DFT results

## EuB6 in Pm-3m
vdW-DF3-opt2 results
cell volume per atom: 10.1 Å^3/atom
lab value: volume 10.51 Å³/atom (diffraction)

## rhombohedral perovskite CsGeCl3
HSE06+D3 results
cell volume per atom: 30.8 Å^3/atom

## Ru3Sn7 in Im-3m
MS2 results
cell volume per atom: 20.8 Å^3/atom
lab value: volume 20.46 Å³/atom (293 K, diffraction)

## orthorhombic LiGaS2
hybrid DFT (HSE06) results
cell volume per atom: 20.2 Å^3/atom
lab value: volume 19.90 Å³/atom (diffraction)